formula & space group & case & observed & functional & atomic volume [Å^3/atom] \\
\hline
B2AlAs3 & P3m1 & - & - & MACE-MPA-0 (machine-learned potential) & 16.7 \\
MnFeCoNi & Pmm2 & uniaxial [100] strain of +1.6% & - & MEAM (force field) & 11.6 \\
Ba2TiSnO6 & Fm-3m & - & - & GGA-PBE & 13.8 \\
NbMoSe3Te & P3m1 & +1% biaxial strain in the (0001) plane & - & rev-vdW-DF2 & 22.7 \\
HfPdSi & Pnma & at a pressure of 10 GPa & HfPdSi (Pnma) at ambient pressure: volume 16.05 Å³/atom (diffraction) & CHGNet 0.3.0 (machine-learned potential) & 15.4 \\
Ba2Ni5Ge4 & C2/m & -0.8% biaxial strain in the (010) plane & - & r²SCAN & 18.9 \\
SnS2 & I-42d & - & - & PET-MAD-S 1.6+D3(BJ) (machine-learned potential) & 26.9 \\
CSi3 & R3m & - & - & GFN1-xTB (tight binding) & 16.3 \\
Ti5CoAl10 & P4mm & - & - & GGA-PBEsol & 15.1 \\
ZrMo3S8 & Pmm2 & (010) in-plane biaxial strain of -2.4% & - & PBE+D3(BJ) & 17.4 \\
Ca2TiSnO6 & P4/mmm & - & - & SevenNet-0 (machine-learned potential) & 12.6 \\
In4GaAl2P7 & R3m & +1.5% uniaxial strain along [11-20] & - & GGA-PBE & 24.1 \\
PdNi3Pt2Si2 & Pm & - & - & PET-OMat-S (machine-learned potential) & 12.9 \\
K2PdC2 & P-3m1 & - & - & GGA-PBEsol & 23.5 \\
Ti3HfCN3 & R3m & (0001) in-plane biaxial strain of +4.5% & - & GGA-PBEsol & 10.6 \\
L12 TaIr3 & Pm-3m & - & volume 14.70 Å³/atom (diffraction) & MACE-MPA-0 (machine-learned potential) & 15.1 \\
CoNiAl2 & P4/mmm & at a pressure of 1.5 GPa & - & rSCAN & 11.4 \\
Co2NiCu & R3m & (10-10) in-plane biaxial strain of +2.4% & - & EAM (force field) & 11.6 \\
alpha-TiO & C2/m & (001) in-plane biaxial strain of +1% & unstrained TiO (C2/m): volume 10.80 Å³/atom (diffraction) & r²SCAN & 10.9 \\
InGaAlP3 & P3m1 & (0001) in-plane biaxial strain of -2% & - & AM05 & 21.3 \\
BaAuInAs2 & P3m1 & uniaxial [0001] strain of +1.5% & - & optB88-vdW & 29.3 \\
2H-CuAlO2 & - & - & volume 9.99 Å³/atom (diffraction) & PET-OMAD-S+D3(BJ) (machine-learned potential) & 9.7 \\
KTa3O8 & Pmmn & - & - & SevenNet-l3i5 (machine-learned potential) & 16.1 \\
Ni3In & Pm-3m & - & - & GGA-PBEsol & 12.5 \\